First-principles data

Within TASK, MgZnO2 [R3m] (-1% biaxial strain in the (0001) plane) is found to have a calculated band gap of 2.99 eV. Measurements on MgZnO2 (alloy, P63mc) find a band gap of 4.5 eV (film). Within DFT-PBEsol, InGa₄N₄Sb [No. 160] (remark: doubtful) is found to have a DOS near E_F (about ±0.2 eV) of 0.140 states/eV per atom. Within DFT-PBEsol, PtNi₅ [No. 187] (-1.5% (0001) biaxial strain) is found to have a DOS near E_F (about ±0.2 eV) of 1.979 states/eV per atom, a spin polarization near the Fermi level of -81.43 %, a largest on-site spin moment of 0.710 μB, a strain energy of 7.124 meV/atom and an average of the two in-plane principal stresses (tension taken as positive) of -6.595 GPa. Within r2SCAN-L, In₂STeSe [No. 9] is found to have an electron band mass of 0.17 mₑ. Within DFT-r2SCAN, In5N2PSbAs [Cm] is found to have a formation energy of -0.06 eV atom⁻¹. Ag₃In [No. 187] (lattice parameters set to Ag₃Al values) was studied in DFT-HSE06, where its DOS near E_F (about ±0.2 eV) equals 0.153 states/eV per atom and its average electron speed at the Fermi level equals 14.64 10⁵ m/s. yttrium oxide [No. 167] was studied in DFT-PBEsol, where its formation energy equals -3.61 eV atom⁻¹. As measured, Y2O3 (Ia-3) has a formation enthalpy of -3.9494 eV/atom (298 K). Within RPA@r2SCAN, LaAuGa₂ [No. 166] is found to have a formation energy of -0.64 eV atom⁻¹. Within DD-RSH-CAM, KHI₂ [No. 15] is found to have a calculated band gap of 6.10 eV. Within DFT-PBEsol, ZnHgO₂ [No. 166] is found to have a mass density of 9.276 g/cm3, a lattice constant a of 3.199 Å, a lattice parameter c of 18.06 Å and an avg. NN distance at the Zn site (6 neighbors) of 2.114 Å. Within PET-OMAD-S (machine-learned potential), Rb2K2BeP2 [R-3m] is found to have a formation energy of -0.35 eV atom⁻¹. CsRbAl₂S₄ [No. 5] (ε = -3% along [010], all other strain components zero) was studied in N12-SX, where its calculated minimum direct energy gap equals 4.670 eV. magnesium selenide [No. 160] (ε_[11̄00] = +2%, uniaxial) was studied in revTPSS, where its strain energy equals 1.448 meV/atom and its tension-positive uniaxial stress equals 0.891 GPa. Within DFT-r2SCAN, MgY₂Rh₂ [No. 71] is found to have a calculated band gap of 0.00 eV. In₂GaAlAs₃P [No. 8] (-1% (001) biaxial strain) was studied in PBEsol+D3(BJ), where its calculated band gap equals 0.54 eV. Ti₃Mn₂Fe [No. 123] was studied in MACE-MPA-0 (machine-learned potential), where its G_H equals 81.68 GPa, its E_Hill equals 212.1 GPa, its C11 equals 335.9 GPa, its C12 equals 96.61 GPa, its C13 equals 94.10 GPa and its C33 equals 333.0 GPa.